DFT results

We ran DFT-PBE on AsGa4P2Sb (space group R3m) (using the In4P2AsSb cell parameters) and found that its lowest q = 0 optical phonon frequency ν_opt (minus sign if imaginary) is 43.73 cm⁻¹.
When ordered GaTe0.5S0.5 (space group R-3m) (biaxial ε_∥ = +0.5%, (10-10) plane) is calculated with DFT-r2SCAN, the strain perpendicular to the (10-10) plane is -0.458 %.
When periclase (magnesium oxide) ([110] axis strained uniaxially by -0.75%) is calculated with DFT-PBE (remark: without LO-TO splitting), the maximum zone-center phonon frequency (no LO-TO splitting) is 384 cm⁻¹. In the lab, unstrained MgO (rocksalt, Fm-3m) shows a highest zone-centre phonon of 396 cm⁻¹ (single crystal, 300 K, infrared spectroscopic ellipsometry).
We ran DFT-PBEsol on hafnium germanate (space group I4_1/a) and found that its calculated min. direct gap is 3.874 eV.
When FeLi2Ni3O8 (space group R-3m) (biaxial ε_∥ = +0.75%, (0001) plane) is calculated with DFT (LDA), the magnetization M is 0.01 μB per atom.
When Ag4KO4Sc (space group I-4m2) (at 5 GPa) is calculated with DFT-r2SCAN, the lattice parameter along the a axis is 5.303 Å, the cell parameter along the c axis is 10.31 Å, the ρ_calc is 6.640 g/cm3, the mean nearest-neighbor separation is 2.086 Å, the shortest Ag–neighbor distance in the first coordination shell is 2.079 Å and the longest Ag–neighbour distance in the first coordination sphere is 2.148 Å.
When pyrophanite (manganese titanate) (space group R-3) (biaxial ε_∥ = -3%, (0001) plane) is calculated with DFT-r2SCAN, the volume is 10.4 Å^3/atom. As measured, unstrained MnTiO3 (R-3) has a volume of 10.89 Å³/atom (diffraction).
When ErPbZn (space group F-43m) is calculated with DFT (LDA) (remark: not the ground state), the magnetization M is 0.74 μB per atom.
When calcium cyanamide (space group R-3m) (+4.5% [0001]/[1-100] shear strain) is calculated with HSE06@PBE, the calculated band gap is 4.76 eV.
When Ni3PdRu4Si4 (space group Pm) is calculated with PET-OMat-S (machine-learned potential), the volume is 12.6 Å^3/atom.
We ran DFT-PBEsol on Sc2O3 (space group R3m) (+2.4% uniaxial strain along [11-20], other dimensions held) and found that its mean nearest-neighbor separation is 2.054 Å, its shortest Sc–neighbor distance in the first coordination shell is 1.985 Å and its longest Sc–neighbour distance in the first coordination sphere is 2.286 Å.
We ran DFT-PBE on ordered W0.5Mo0.5N (space group Pnnm) (biaxial ε_∥ = -0.8%, (001) plane) and found that its volume is 10.1 Å^3/atom.